At the MACE-MPA-0 (machine-learned potential) level, Al1 Ni1 Pd1 Ti1 (space group F-43m, no. 216) shows an atomic volume of 14 Å^3/atom.

According to HSE06, Ba1 Ca1 Mg4 Sb4 (space group Cmme, no. 67) (superlattice period 2 + 2) has an enthalpy of formation of -0.8 eV/atom.

At the mBJ level, ordered In0.5Ga0.5P (space group Cmmm, no. 65) (superlattice period 3 + 3) (remark: doubtful) shows an electron band mass of 0.37 mₑ. As measured, In0.5Ga0.5P (alloy, F-43m) has an electron mass of 0.092 m_e (film, optically detected cyclotron resonance).

According to rev-vdW-DF2, ZrTiSi2 (space group Pmn21) (remark: doubtful: it includes the strain energy of another functional's geometry) has an enthalpy of formation of -0.8 eV/atom.

According to BLYP, Al1 Ga1 Re2 Si2 (space group P4mm, no. 99) (superlattice period 1 + 1) has an enthalpy of formation of -0.2 eV/atom.

According to r²SCAN, Mn2 Nb1 Ni4 Ta1 (space group P4/mmm, no. 123) (superlattice period 1 + 1) has a reflectance (589 nm) of 54.49 %, a refractive index at 589 nm of 4.274, an Im(ñ) at 589 nm of 3.122, a refractive index at 193 nm of 0.927 and an Im(ñ) at 193 nm of 2.382.

According to PBEsol, As1 H1 Sr1 (space group R3m, no. 160) has a C33 of 56.68 GPa, a C44 of 29.99 GPa, an isotropic Poisson ratio (VRH) of 0.252, a polycrystalline longitudinal sound velocity of 3.964 km/s, a speed of sound (shear waves, polycrystal) of 2.283 km/s and a θ_D from the mean sound velocity of 271.7 K.

At the r²SCAN level, InAl2PSb2 (space group Imm2) shows an electron band mass of 0.21 mₑ.

At the r²SCAN level, Ga2 Ir1 Li2 Ni2 Ru1 (space group P-4m2, no. 115) (superlattice period 2 + 2) shows an enthalpy of formation of -0.3 eV/atom.

According to PBEsol+DMFT, Co4 Fe2 Si1 Zn1 (space group P4/mmm, no. 123) (superlattice period 1 + 1) has a long-time d-shell moment in the paramagnet (maximum over sites) of 2.534 μ_B and a largest unscreened (instantaneous) d-shell local moment of 2.738 μ_B.

At the TASK level, 3C-SiC (space group F-43m, no. 216) shows an electron band mass of 0.27 mₑ. Experimentally, SiC (F-43m) has an electron mass of 0.31 m_e (zincblende).

At the r²SCAN level, Co2 Ge1 Mn2 Si1 (space group P-6m2, no. 187) (superlattice period 1 + 1) shows a net magnetization of 1.4 Bohr magnetons per atom.